TlHSe (I4mm) was studied in rev-vdW-DF2, where its theoretical bandgap equals 1.29 eV.

Within optB86b-vdW, AsTe2 (C2/m) (remark: doubtful: the gap is so narrow that the bands may be crossed or inverted) is found to have a theoretical bandgap of 0.04 eV.

Within M06-SX, ordered In0.5Al0.5As0.5Sb0.5 (Pmm2) (at 2 GPa) is found to have a theoretical bandgap of 1.03 eV.

Within GLLB-SC, SiGe (P4322) (+1.2% uniaxial strain along [001]) is found to have a theoretical bandgap of 0.80 eV. Experimentally, Si0.5Ge0.5 (alloy, amorphous) has an optical gap of 1.45 eV (film, hydrogenated a-Si,Ge:H, about 50 at.% Ge, glow discharge, Tauc plot).

Within MS-B86bl, BaPb3Ga4O10 (P1) is found to have a theoretical bandgap of 2.61 eV.

Within HSE06, ordered In0.4Al0.6N (R-3m) is found to have a theoretical bandgap of 3.56 eV.

NaSbSe2 (R-3m) (cell parameters taken from NaGdSe2) was studied in r2SCAN50, where its theoretical bandgap equals 2.84 eV. Experimentally, unstrained NaSbSe2 (Fm-3m) has a band gap of 1.3 eV (298 K, approximate).

K2PdCl4 (P4/mmm) was studied in LDA (VWN), where its theoretical bandgap equals 1.42 eV. Experiment gives it an optical gap of 1.83 eV (single crystal, 8 K, optical absorption).

Within PBEsol, Y2Au2Al (Cmmm) is found to have a theoretical bandgap of 0.00 eV.

orthorhombic magnesium tin nitride was studied in DD-r2SCANH, where its theoretical bandgap equals 2.77 eV. Experiment gives MgSnN2 (alloy, Fm-3m) a band gap of 2.3 eV.

NbTiWSi6 (P2) was studied in HSE06, where its theoretical bandgap equals 0.00 eV.

TiFeNiAl (F-43m) was studied in mBEEF, where its theoretical bandgap equals 0.00 eV.

Pb3Sn3SeS5 (Cm) was studied in HSE06, where its theoretical bandgap equals 0.76 eV.

MoGeO2 (C2/m) was studied in TPSS, where its theoretical bandgap equals 0.00 eV.

Within PBEsol, Ti2Ru (P4/mmm) is found to have a theoretical bandgap of 0.00 eV.

Cd2SSe (R3m) (+3% biaxial strain in the (0001) plane) was studied in HSE06, where its theoretical bandgap equals 1.58 eV.

ordered Mg0.5Cd0.5O (Pmmn) (cell parameters taken from MgZnO2) was studied in vdW-DF-C09, where its theoretical bandgap equals 1.64 eV.

Pd2Ag2Al (Fmmm) was studied in HSE06, where its theoretical bandgap equals 0.00 eV.

ZnSeF (C2) was studied in r2SCAN+D3(BJ)-ATM, where its theoretical bandgap equals 1.64 eV.

Within evGW@r2SCAN, germanium(II) chloride (Pnma) is found to have a theoretical bandgap of 3.80 eV.

Mg2LaHgP3 (P63/mmc) was studied in r2SCAN+SOC (remark: doubtful: so small a gap may close between the k-points), where its theoretical bandgap equals 0.03 eV.

Sn3Sb2Se6 (P-31m) was studied in LDA+SOC, where its theoretical bandgap equals 0.00 eV.

Within PBEsol, cesium hexachloroantimonate(V) (R-3) ((0001) plane strained biaxially by +2.4%, remaining dimensions unchanged) is found to have a theoretical bandgap of 1.96 eV.

BaCaAu2P2 (P-3m1) (on the lattice of BaCaAg2P2) was studied in HSE06, where its theoretical bandgap equals 0.00 eV.

ordered LaZr0.5Ti0.5Ge (Immm) was studied in PBEsol+DMFT, where its theoretical bandgap equals 0.00 eV.

TiTa2Ru5Al2 (P4/mmm) was studied in HSE06, where its theoretical bandgap equals 0.00 eV.

Within DD-r2SCANH, scheelite calcium tungsten oxide is found to have a theoretical bandgap of 7.03 eV.

Within r2SCAN+D3(BJ), In2AlPSb2 (P3m1) is found to have a theoretical bandgap of 0.00 eV.

ordered LiGaSe1.5S0.5 (C2) was studied in HSE06, where its theoretical bandgap equals 3.37 eV.

In4AlGaN6 (Pm) (+2% uniaxial strain along [100]) was studied in r2SCAN, where its theoretical bandgap equals 0.44 eV.

HfMnAu4 (C2/m) (under +1.5% shear between [010] and [100]) was studied in PBEsol, where its theoretical bandgap equals 0.00 eV.

Within r2SCAN, Li3Zn (Fm-3m) is found to have a theoretical bandgap of 0.00 eV.